| Formula | Space group | Functional | Volume [Å³ per atom] | measured |
|---|---|---|---|---|
| CdIrAsO6 | #163 | r2SCAN | 12 | - |
| Y3In3TiS8 | #166 | r2SCAN+rVV10 | 25 | - |
| MnPt3Al2 | #74 | r2SCAN | 14 | - |
| CsCl-type nitinol | - | r2SCAN | 13 | TiNi (P21/m): volume 13.69 Å³/atom (diffraction) |
| RbK3Pa2Se6 | C2/m | r2SCAN+rVV10 | 32 | - |
| BaZn2 | #12 | r2SCAN | 28 | - |
| Sc6IrSb2 | #189 | r2SCAN | 22 | - |
| Ti4SnON2 | #187 | r2SCAN | 12 | - |
| YbZrAs2 | R-3m | r2SCAN | 22 | - |
| Pt2AgZn2 | #127 | r2SCAN | 16 | - |
| RbKPtC2 | #156 | r2SCAN | 25 | - |
| Al(OH)2I·2H2O | C2/c | r2SCAN+rVV10 | 12 | volume 12.00 Å³/atom (296 K, diffraction) |